{"compound": "PbRbCsCl₆", "space_group": "F4̄3m", "method": "DFT-PBEsol", "heat of formation [eV atom⁻¹]": -1.38}
{"compound": "LiCH3O3", "space_group": "Pna21", "system": "-0.5% biaxial strain in the (001) plane", "method": "PBE+D3(BJ)", "mean atomic volume [Å³ per atom]": 9.5}
{"compound": "Nb₂TaP₃", "space_group": "Fdd2", "system": "+4.5% shear strain between [010] and [001]", "method": "DFT-r2SCAN", "calculated band gap Eg [eV]": 0.00}
{"compound": "SnSiS4", "space_group": "P-4m2", "method": "r²SCAN+rVV10", "calculated minimum direct band gap [eV]": 1.945}
{"compound": "SnTiSr₂O₆", "space_group": "Fm3̄m", "system": "+1% uniaxial strain along [110]", "method": "rigid-ion Morse (force field)", "strain energy Es [meV per atom]": 0.941, "uniaxial stress (+ tensile, − compressive) [GPa]": 2.360}
{"compound": "Ruddlesden–Popper FeSr₂O₃F", "system": "+1% biaxial strain in the (001) plane, other dimensions held", "method": "MACE-MPA-0 (machine-learned potential)", "strain energy Es [meV per atom]": 1.998, "half-trace of the in-plane stress tensor (compression negative) [GPa]": 2.136}
{"compound": "ScBiAu₂O₄", "space_group": "P3̄m1", "method": "DFT-HSE06", "calculated band gap Eg [eV]": 2.23}
{"compound": "ThO₂", "space_group": "Fm3̄m", "system": "+1.8% shear strain between [001] and [110]", "method": "DFT-r2SCAN", "remark": "without LO-TO splitting", "highest optical phonon frequency at Γ [cm-1]": 452, "experiment": "ThO2 (Fm-3m): highest zone-centre phonon = 466 cm⁻¹ (by Raman spectroscopy, on a single crystal)"}
{"compound": "NbO₂", "space_group": "Imma", "method": "PBE+U", "near-Fermi-level density of states (DOS, window half-width ≈ 0.4 eV) [states/eV per atom]": 0.237}
{"compound": "GeCrTe₃", "space_group": "R3̄", "system": "-2% biaxial strain in the (0001) plane", "method": "PBE+D3(BJ)", "highest spin magnetic moment among all atomic sites [μ_B]": 2.786, "strain energy Es [meV per atom]": 7.638, "half-trace of the in-plane stress tensor (compression negative) [GPa]": -2.295, "experiment": "unstrained GeCrTe3 (layered van der Waals crystal, ferromagnetic, R-3): ordered moment = 3 μB (single crystal, for Cr, 10 K, magnetization)"}
{"compound": "ScGa4AlN6", "space_group": "P3m1", "method": "PET-OMAD-S (machine-learned potential)", "mean atomic volume [Å³ per atom]": 11.7}
{"compound": "SrMgSe2", "space_group": "R-3m", "method": "DFT-PBEsol", "unit cell dimension a [Å]": 4.125, "unit-cell edge length c [Å]": 20.17, "theoretical density [g/cm³]": 4.524, "mean NN distance [Å]": 2.857, "shortest Mg–X distance (X in the first shell) [Å]": 2.793, "longest Mg bond length in the first coordination shell [Å]": 2.793}